We ran DFT-r2SCAN on Cu3AlSe4 (I-42m) (temperature: 300, grain: 1) (remark: without scattering by electrons; metallic, and in good metals electrons carry most of the heat; the lattice part leaves out scattering by electrons, so may be too high) and found that its lattice contribution to the thermal conductivity at 300 K, maximized over direction (Boltzmann equation, r2SCAN functional) is 10.80 W m-1 K-1, its isotopically pure average lattice thermal conductivity at 300 K (r2SCAN, BTE) is 10.89 W m-1 K-1, its a-axis lattice thermal conductivity at 300 K (r2SCAN, phonon BTE) is 10.64 W m-1 K-1, its r2SCAN lattice thermal conductivity κL in the b direction at 300 K from the phonon Boltzmann equation is 10.64 W m-1 K-1 and its phonon thermal conductivity along the c axis at 300 K from r2SCAN Boltzmann transport calculations is 10.80 W m-1 K-1.
We ran r²SCAN+rVV10 on BaCdS2 (Pnma) and found that its mass density is 4.95 g/cm^3, its E_compound − E_competing phases is 13 meV per atom and its crystal binding energy relative to isolated atoms is 4.05 eV per atom.
When Ca2VO3 (P-3m1) is calculated with Boltzmann equation in r²SCAN (remark: without scattering by spins), the maximum-to-minimum directional phonon thermal conductivity ratio at 300 K from the r²SCAN functional is 1.09, the κ_lat along the lowest-conductivity axis (T = 300 K, r²SCAN) is 23.2 W m-1 K-1 and the r2SCAN BTE lattice thermal conductivity at 300 K, averaged over x, y and z is 24.67 W m-1 K-1.
When Mn3Si2Se6 (P-31c) is calculated with DFT-r2SCAN (remark: without scattering by spins), the a-axis lattice thermal conductivity at 300 K (r2SCAN, phonon BTE) is 1.95 W m-1 K-1, the r2SCAN lattice thermal conductivity κL in the b direction at 300 K from the phonon Boltzmann equation is 1.95 W m-1 K-1, the phonon thermal conductivity along the c axis at 300 K from r2SCAN Boltzmann transport calculations is 1.20 W m-1 K-1, the isotopically pure average lattice thermal conductivity at 300 K (r2SCAN, BTE) is 1.72 W m-1 K-1 and the lattice contribution to the thermal conductivity at 300 K, maximized over direction (Boltzmann equation, r2SCAN functional) is 1.95 W m-1 K-1.
When La2NiSi (Amm2) is calculated with r²SCAN+rVV10, the mass density is 6.35 g/cm^3, the E_compound − E_competing phases is 32 meV per atom, the crystal binding energy relative to isolated atoms is 5.12 eV per atom and the DOS at EF is 0.65 per eV per atom.
When Zr5Sn3P (P6_3/mcm) is calculated with DFT-r2SCAN, the net magnetic moment μ is 0.00 μB per atom.
We ran r²SCAN+rVV10 on Cs2SiSe4 (C2/m) and found that its net magnetic moment μ is 0.00 μB per atom.
We ran r²SCAN+rVV10 on ScCuIn2 (I4/mmm) and found that its volume is 19.1 Å3/atom.
When thortveitite (Sc2Si2O7) is calculated with DFT-r2SCAN, the shear modulus G is 78 GPa and the Young's modulus E is 204 GPa. When it is measured, the Young's modulus is 229 GPa (beta (type C), ceramic, 300 K, nanoindentation).
When tetragonal Mo5Si3 (I4/mcm) is calculated with r²SCAN+rVV10, for the best-conducting or the mean polarisation (remark: above a zero of ε1 at 0.51 eV that is too damped to count), the lowest plasmon energy (best-conducting or mean polarization) is 22.35 eV.
We ran vdW-DF3-opt2 on In2Sn (C2/m) and found that its net magnetic moment μ is 0.00 μB per atom.
We ran DFT-r2SCAN on Ruddlesden-Popper Sr3Mo2O7 (I4/mmm) and found that its volume is 13.6 Å3/atom.